Crystal	Symmetry	System	Method	Remark	Mean atomic volume [Å³ per atom]	experiment
F6 K1 Rb1 Rh1	F4̄3m, no. 216	-	SevenNet-l3i5 (machine-learned potential)	-	18	-
CuAu-type CuInSe₂	-	at 2 GPa	PBEsol	-	23	CuInSe2 (I-42d) at ambient pressure: volume = 24.26 Å³/atom (diffraction)
Zr3C2	P63/mmc	-	MACE-MPA-0 (machine-learned potential)	-	16	-
Co1 Fe3 Ni4 Pd4	Pmm2, no. 25	biaxial ε∥ = +0.8%, (001) plane	EAM (force field)	-	13	-
Cs2Ge2Cl3Br3	P-4m2	-	PET-OMAD-S (machine-learned potential)	-	31	-
Cd1 O4 Zn3	Pm, no. 6	under uniaxial strain of +2% in the [010] direction	MACE-MPA-0 (machine-learned potential)	-	14	-
Ge3 Si2 Sn1	Cm, no. 8	Cm atomic arrangement with 50% mixed pairs	PET-MAD-S 1.6 (machine-learned potential)	-	24	-
hexagonal close-packed Y	-	-	MEAM (force field)	-	33	volume = 33.01 Å³/atom (diffraction)
6H-CdI₂	P3m1, no. 156	-	rVV10	-	37	CdI2 (R-3m): volume = 35.47 Å³/atom (diffraction)
Ni3 O6 Se1	R3, no. 146	-	PET-OMat-S (machine-learned potential)	not the ground state	10	-
Ag1 H2 Li1	Pmn2₁, no. 31	-	PET-MAD-S 1.6+D3(BJ) (machine-learned potential)	-	10	-
O3 Ti1 Y1	Pm3̄m, no. 221	-	r2SCAN	-	11	O3 Ti1 Y1 (Pnma): volume = 11.55 Å³/atom (293 K, diffraction)